ZnPb₃Se₂Te₂ [#65] by GFN1-xTB (tight binding) => Hill-averaged shear modulus GH 26.95 GPa, Young's modulus (Voigt–Reuss–Hill average) 72.38 GPa, polycrystalline Poisson's ratio ν (Hill average) 0.343, speed of sound (longitudinal, polycrystalline) 3.659 km s⁻¹, transverse acoustic velocity vT in polycrystalline form 1.788 km s⁻¹, Debye temperature from elastic constants 199.1 K
LaPtAuGa2 [P4/nmm] by PET-MAD-S 1.6 (machine-learned potential) => Hill-averaged shear modulus GH 22.70 GPa, Young's modulus (Voigt–Reuss–Hill average) 63.26 GPa, C11 138.6 GPa, C12 60.45 GPa, C13 89.49 GPa, C33 141.5 GPa
GaB₃NPAs₂ [#8] by PBEsol => Hill-averaged shear modulus GH 109.1 GPa, Young's modulus (Voigt–Reuss–Hill average) 263.5 GPa, median optical transition energy E_med 4.859 eV, polycrystalline Poisson's ratio ν (Hill average) 0.208, Vickers hardness HV from an empirical formula 16.47 GPa
Co2Pt2Cu3 [I4mm] by EAM (force field) => Hill-averaged shear modulus GH 51.62 GPa, Young's modulus (Voigt–Reuss–Hill average) 139.5 GPa, C11 233.7 GPa, C12 93.12 GPa, C13 140.8 GPa, C33 189.8 GPa
B2 PdAl [#221], using the PdGa cell parameters by PET-OMAD-S (machine-learned potential) => Hill-averaged shear modulus GH 49.92 GPa, Young's modulus (Voigt–Reuss–Hill average) 133.9 GPa, C11 175.6 GPa, C12 122.2 GPa, C44 75.76 GPa, polycrystalline Poisson's ratio ν (Hill average) 0.341
CdHg₃Se₃Te [#38] by PBEsol => Hill-averaged shear modulus GH 14.02 GPa, Young's modulus (Voigt–Reuss–Hill average) 38.36 GPa, polycrystalline Poisson's ratio ν (Hill average) 0.369, speed of sound (longitudinal, polycrystalline) 3.014 km s⁻¹, transverse acoustic velocity vT in polycrystalline form 1.375 km s⁻¹, Debye temperature from elastic constants 148.2 K
MnIrZn₄ [#12] by SevenNet-0 (machine-learned potential) => Hill-averaged shear modulus GH 43.31 GPa, Young's modulus (Voigt–Reuss–Hill average) 116.4 GPa, polycrystalline Poisson's ratio ν (Hill average) 0.344, speed of sound (longitudinal, polycrystalline) 4.211 km s⁻¹, transverse acoustic velocity vT in polycrystalline form 2.053 km s⁻¹, Debye temperature from elastic constants 286.9 K
Bi₂Si₂O₇ [#227] by MACE-MPA-0 (machine-learned potential) => Hill-averaged shear modulus GH 86.30 GPa, Young's modulus (Voigt–Reuss–Hill average) 228.6 GPa, C11 340.0 GPa, C12 155.8 GPa, C44 82.64 GPa, polycrystalline Poisson's ratio ν (Hill average) 0.325
Al₂Co₃ [#166] by PET-OMat-S (machine-learned potential) => Hill-averaged shear modulus GH 77.59 GPa, Young's modulus (Voigt–Reuss–Hill average) 199.8 GPa, C11 302.5 GPa, C12 102.9 GPa, C13 73.69 GPa, C33 304.5 GPa
NdAuIn3 [I4mm] by PET-OMat-S (machine-learned potential) => Hill-averaged shear modulus GH 10.92 GPa, Young's modulus (Voigt–Reuss–Hill average) 31.07 GPa, C11 82.53 GPa, C12 55.72 GPa, C13 54.48 GPa, C33 112.7 GPa
BaSnO3 [Pm-3m], at 12 GPa by PBEsol => Hill-averaged shear modulus GH 115.9 GPa, Young's modulus (Voigt–Reuss–Hill average) 292.9 GPa, C11 382.9 GPa, C12 119.1 GPa, C44 106.3 GPa; vs experiment: BaSnO3 (Pm-3m) at ambient pressure: shear modulus 99.9 GPa (polycrystal, 95% dense, ultrasonic pulse-echo), Young's modulus 244 GPa (powder, ultrasonic pulse-echo)
HgIn2PbI3Cl [P-1], P1 order with 47% unlike pairs by MACE-MPA-0 (machine-learned potential) => Hill-averaged shear modulus GH 4.96 GPa, Young's modulus (Voigt–Reuss–Hill average) 12.60 GPa, highest zone-center phonon frequency of the computed cell 160.0 1/cm, E − E(Cm order, 42% unlike pairs) 6.818 meV atom⁻¹, polycrystalline Poisson's ratio ν (Hill average) 0.270, speed of sound (longitudinal, polycrystalline) 1.688 km s⁻¹
Ca₃SeO₆ [#148] by MACE-MPA-0 (machine-learned potential) => Hill-averaged shear modulus GH 53.51 GPa, Young's modulus (Voigt–Reuss–Hill average) 138.9 GPa, C11 198.1 GPa, C12 75.91 GPa, C13 64.54 GPa, C33 222.7 GPa
LaPt₄NiGa₂ [#166] by PET-OMat-S (machine-learned potential) => Hill-averaged shear modulus GH 34.46 GPa, Young's modulus (Voigt–Reuss–Hill average) 95.04 GPa, C11 208.0 GPa, C12 136.0 GPa, C13 91.07 GPa, C33 155.8 GPa
Y₄N₂STeSe [#2], P-1 site ordering, fraction of unlike pairs = 80% by SevenNet-l3i5+D3(BJ) (machine-learned potential) => Hill-averaged shear modulus GH 26.51 GPa, Young's modulus (Voigt–Reuss–Hill average) 69.12 GPa, highest zone-center phonon frequency of the computed cell 653.4 1/cm, relative energy E_rel (reference: Cm ordering) -1.544 meV atom⁻¹, polycrystalline Poisson's ratio ν (Hill average) 0.304, speed of sound (longitudinal, polycrystalline) 4.233 km s⁻¹
ZrRu₈ [#139] by PET-OMat-S (machine-learned potential) => Hill-averaged shear modulus GH 103.2 GPa, Young's modulus (Voigt–Reuss–Hill average) 270.9 GPa, C11 353.2 GPa, C12 188.2 GPa, C13 178.7 GPa, C33 371.7 GPa